Q: What does DFT (LDA) give for silver (space group R-3m) (ε_[1-100] = +3%, uniaxial)?
A: The volume is 16.5 Å³/atom.
Measurements on unstrained Ag (Fm-3m) find a volume of 17.05 Å³/atom (293 K, diffraction).

Task: estimate the DFT (LDA) result for CdSnS2 (space group P4/nmm).
Answer: volume 22.3 Å³/atom

Task: estimate the DFT-PBEsol result for TiCrRuN3 (space group P3m1) (at 6 GPa).
Answer: volume 9.2 Å³/atom

Task: estimate the DFT-r2SCAN result for Ag2CuSn (space group Pmm2) (ε_[001] = -0.5%, uniaxial).
Answer: volume 17.3 Å³/atom

Task: estimate the RPBE+D3 result for Sb (space group Pm-3m).
Answer: volume 29.3 Å³/atom
Experimentally, Sb (Pm-3m) has a volume of 31.55 Å³/atom (diffraction).

Q: What does r²SCAN+rVV10 give for Ca3H2I4 (space group I4/mmm)?
A: The volume is 38.1 Å³/atom.

Task: estimate the MACE-MPA-0 (machine-learned potential) result for PbCd6HgSe8 (space group Pm).
Answer: volume 31.6 Å³/atom

Task: estimate the DFT-PBEsol result for Li5Cl4Br (space group Immm) ((010) plane strained biaxially by -1.2%).
Answer: volume 16.7 Å³/atom

Q: What does DFT-PBE give for CoPd2Ni3 (space group Amm2) ((001) plane strained biaxially by -1.2%)?
A: The volume is 12.4 Å³/atom.

Task: estimate the DFT-PBEsol result for GeSi9 (space group Cm) (at 6 GPa).
Answer: volume 19.2 Å³/atom

Q: What does PET-OMAD-S (machine-learned potential) give for HgZnSb (space group P4/nmm) (remark: doubtful: it relaxed to a cell whose proportions differ from the given one's by over 8%)?
A: The volume is 23.5 Å³/atom.

Task: estimate the DFT-PBE result for Tm2MnS3Se (space group Cmc21).
Answer: volume 21.6 Å³/atom